{"formula": "ZnNi₄O₅", "sg": "C2/m, no. 12", "xc": "r2SCAN+U", "largest atomic moment [μB]": 1.67, "magnetisation [T]": 0.00, "lead of parallel spins over the best other order [meV per magnetic atom]": -81}
{"formula": "KMnCrSe₂", "sg": "I-4m2, no. 119", "xc": "r²SCAN", "largest atomic moment [μB]": 3.99, "magnetisation [T]": 0.00, "lead of parallel spins over the best other order [meV per magnetic atom]": -588}
{"formula": "MnFeP", "sg": "P4/nmm, no. 129", "measured": "MnFeP (Pnma): ordered moment 2.6 μB (for Mn)", "xc": "r²SCAN", "largest atomic moment [μB]": 3.71, "magnetisation [T]": 0.56, "size of the spin polarisation at Fermi level [%]": 20, "lead of parallel spins over the best other order [meV per magnetic atom]": -108}
{"formula": "TiNb", "sg": "P2₁/m, no. 11", "xc": "r²SCAN", "largest atomic moment [μB]": 0.39, "magnetisation [T]": 0.00, "size of the spin polarisation at Fermi level [%]": 4}
{"formula": "U₂O₅ (diuranium pentoxide)", "sg": "Cm, no. 8", "xc": "r2SCAN+U", "largest atomic moment [μB]": 1.63, "magnetisation [T]": 0.19, "lead of parallel spins over the best other order [meV per magnetic atom]": -2}
{"formula": "Y₂CrTe₄", "sg": "P2/m, no. 10", "xc": "PBE", "largest atomic moment [μB]": 3.63, "magnetisation [T]": 0.21, "size of the spin polarisation at Fermi level [%]": 94, "lead of parallel spins over the best other order [meV per magnetic atom]": 4.5}
{"formula": "Fe₃Ir", "sg": "Pm-3m, no. 221", "xc": "r²SCAN", "largest atomic moment [μB]": 3.19, "magnetisation [T]": 2.23, "size of the spin polarisation at Fermi level [%]": 65, "lead of parallel spins over the best other order [meV per magnetic atom]": 7}
{"formula": "CoInCl₃", "sg": "Pnma, no. 62", "xc": "r2SCAN+U", "largest atomic moment [μB]": 2.65, "magnetisation [T]": 0.00, "lead of parallel spins over the best other order [meV per magnetic atom]": -70}
{"formula": "Cs₂LiMoCl₆", "sg": "Imm2, no. 44", "xc": "r2SCAN+U+rVV10", "largest atomic moment [μB]": 2.05, "magnetisation [T]": 0.00, "lead of parallel spins over the best other order [meV per magnetic atom]": -58}
{"formula": "BaFe₂O₄ (barium monoferrite)", "sg": "P-62m, no. 189", "measured": "BaFe2O4 (gamma, stuffed tridymite, orthorhombic Cmc2_1, Cmc21): ordered moment 3.74 μB (for Fe, 300 K, neutron powder diffraction)", "xc": "r2SCAN+U", "largest atomic moment [μB]": 3.64, "magnetisation [T]": 0.00, "lead of parallel spins over the best other order [meV per magnetic atom]": -330}
{"formula": "RbNa₂FeO₂", "sg": "I4/mmm, no. 139", "xc": "r²SCAN", "largest atomic moment [μB]": 2.53, "magnetisation [T]": 0.00, "lead of parallel spins over the best other order [meV per magnetic atom]": -13}
{"formula": "CrThS₃", "sg": "Pnma, no. 62", "xc": "r²SCAN", "largest atomic moment [μB]": 3.30, "magnetisation [T]": 0.00, "lead of parallel spins over the best other order [meV per magnetic atom]": -8}